DFT results

PET-OMat-S (machine-learned potential) predicts that a (010) slab of B<sub>4</sub>N<sub>3</sub>P (Cm, No. 8) (thickness t = 6.8 Å) has a surface energy γ of 1.11 J/m².
PET-OMat-S (machine-learned potential) predicts that Si<sub>3</sub>Ge<sub>5</sub> (P-43m, No. 215) has a heat of formation of 0.02 eV atom⁻¹.
PET-MAD-S 1.6 (machine-learned potential) gives substitutional indium on the aluminum site (next to 1 Cu and 6 Pt) in Al<sub>4</sub>CuPt<sub>3</sub> (R3, No. 146) (1 of 16 replaced) a substitution energy E<sub>sub</sub> of 1.54 eV.
DFT-PBEsol gives GaAu (Pnma, No. 62) a mean atomic volume of 17.4 Å³ per atom. In the lab, it shows a volume of 17.14 Å³/atom (diffraction).
PBE+D3(BJ) predicts that berndtite (SnS<sub>2</sub>) (P-3m1, No. 164) has an electron band mass of 0.38 m_e.
DFT-PBEsol gives a (11-20) slab of AlInPAs (R3m, No. 160) (thickness t = 6.1 Å) an electron affinity (EA) of 4.87 eV.
DFT-PBEsol gives a (110) slab of zinc-blende CdSe (F-43m, No. 216) (thickness t = 6.5 Å) an electron affinity (EA) of 4.16 eV. Experiment gives CdSe (wurtzite, P63mc) an electron affinity of 4.95 eV (300 K).
rev-vdW-DF2 gives a nanosheet of BiSnSbTe<sub>4</sub> (R3m, No. 160) (N = 2 layers) an average distance from each atom to its closest neighbor of 3.100 Å, a thickness t measured between outermost atomic centres of 25.21 Å and an average layer spacing d<sub>avg</sub> of 14.01 Å.